First-principles data

We ran PBEsol+D3 on chalcopyrite silver selenogallate (remark: doubtful: the gap is so narrow that the bands may be inverted) and found that its directional harmonic mean hole mass ⟨1/mh*⟩⁻¹ is 0.086 m_0. We ran PBEsol+D3 on SnSiO4 in P2 (ε_[010] = +2%, uniaxial) and found that its directional harmonic mean hole mass ⟨1/mh*⟩⁻¹ is 4.211 m_0. We ran DFT-PBE on CsLiPb2Cl6 in P4/mmm and found that its directional harmonic mean hole mass ⟨1/mh*⟩⁻¹ is 0.232 m_0. Experimentally, CsPbBr3 (Pnma) has a hole mass of 0.26 m_e (angle-resolved photoelectron spectroscopy). We ran DFT (LDA) on caesium lead bromide in Amm2 and found that its directional harmonic mean hole mass ⟨1/mh*⟩⁻¹ is 0.200 m_0. When WMoSe2Te2 in P-6m2 is calculated with rVV10 (remark: doubtful), the directional harmonic mean hole mass ⟨1/mh*⟩⁻¹ is 0.857 m_0. When Zr3Si3N8 in R-3m is calculated with GLLB-SC, the directional harmonic mean hole mass ⟨1/mh*⟩⁻¹ is 0.725 m_0. We ran DFT-PBE on KH2PO3S in Cm (+3% biaxial strain in the (100) plane) (remark: doubtful) and found that its directional harmonic mean hole mass ⟨1/mh*⟩⁻¹ is 7.731 m_0. Experimentally, TiO2 (anatase, I41/amd) has a hole mass of 0.8 m_e (298 K). When rutile (titanium(IV) oxide) is calculated with DFT (LDA), the directional harmonic mean hole mass ⟨1/mh*⟩⁻¹ is 2.723 m_0. We ran PBE+D3 on a free-standing 2D crystal of SnSSe (in-plane strain: +3%, biaxial) and found that its directional harmonic mean hole mass ⟨1/mh*⟩⁻¹ is 0.570 m_0. We ran GLLB-SC on Cs2TeSe2 in Cmc21 (ε_[010] = -0.8%, uniaxial) and found that its directional harmonic mean hole mass ⟨1/mh*⟩⁻¹ is 2.354 m_0. We ran mBJ on Al2PAs in P3m1 (shear strain of +3.6% between the [1-100] and [0001] directions) and found that its directional harmonic mean hole mass ⟨1/mh*⟩⁻¹ is 0.399 m_0. When Pb3Mg3Sb2WO14 in P321 is calculated with DFT-PBE (remark: doubtful), the directional harmonic mean hole mass ⟨1/mh*⟩⁻¹ is 2.144 m_0. When cubic strontium tin oxide is calculated with DFT-PBEsol (remark: doubtful), the directional harmonic mean hole mass ⟨1/mh*⟩⁻¹ is 0.978 m_0. When Cd4Si3GeN8 in P1 is calculated with DFT-PBEsol, the directional harmonic mean hole mass ⟨1/mh*⟩⁻¹ is 1.053 m_0. When SnC3Si in R3m (at 12 GPa) is calculated with DFT (LDA), the directional harmonic mean hole mass ⟨1/mh*⟩⁻¹ is 0.470 m_0. When IrTaO4 in P21/c is calculated with DFT-PBE (remark: doubtful: the gap is so narrow that the bands may be inverted), the directional harmonic mean hole mass ⟨1/mh*⟩⁻¹ is 1.125 m_0.